Crystal & Space group & Case & Functional & Remark & Result & observed \\
\hline
InAl2P2As & I-4m2 & on the lattice of GaAl2P2As & HSE06@PBE & - & computed VBM–CBM gap 2.0 eV & - \\
ZB InP & - & at 2 GPa & DFT-PBEsol & - & Poisson's ratio (Voigt–Reuss–Hill average) 0.315; longitudinal wave velocity of the polycrystalline aggregate 4.917 km s⁻¹; v_t (polycrystal) 2.556 km s⁻¹; Θ_D (elastic) 292.7 K & InP (F-43m) at ambient pressure: Poisson's ratio = 0.36, longitudinal speed of sound = 5.13 km/s, transverse speed of sound = 3.1 km/s; InP (zincblende, F-43m) at ambient pressure: Debye temperature = 420 K (273 K, calorimetric) \\
BeTe & F-43m & - & DFT-PBEsol & - & a 5.607 Å; density ρ 5.146 g/cm3; avg. NN distance r_NN 2.428 Å; shortest Te–X distance (X in the first shell) 2.428 Å; maximum distance from Te to its first-shell neighbors 2.428 Å & a = 5.626 Å (sphalerite, 298 K), density = 5.09 g/cm³ (zincblende, calculated density) \\
NaNCO & R3m & at 7.5 GPa & SCAN & - & directionally averaged hole effective mass (harmonic mean) 1.850 mₑ & - \\
anatase TiO2 & - & +1% biaxial strain in the (001) plane & PET-OMat-S (machine-learned potential) & - & average volume per atom 12 Å³/atom & unstrained TiO2 (I41/amd): volume = 12.01 Å³/atom (diffraction) \\
Ti3W3Al2 & R32 & - & DFT-PBE & - & average volume per atom 16 Å³/atom & - \\
hexagonal ReB2 & - & at 16 GPa & DFT-r2SCAN & - & room-temperature resistivity 5 μΩ-cm & - \\
SbAuPdSn & P3m1 & - & DFT-r2SCAN & - & Θ_D (elastic) 200.9 K & - \\
AlBN2 & P-4m2 & +2% biaxial strain in the (110) plane & optB88-vdW & - & average volume per atom 8 Å³/atom & - \\
CaAl2Si2 & P-3m1 & - & DFT-PBEsol & - & heat of formation -0.3 eV/atom & - \\
TiZr3N4 & I4/mmm & - & DFT-PBE & - & average volume per atom 12 Å³/atom & - \\
TaNbC2 & P4/mmm & - & DFT-PBEsol & without LO-TO splitting & maximum zone-center phonon frequency (no LO-TO splitting) 623 cm-1 & - \\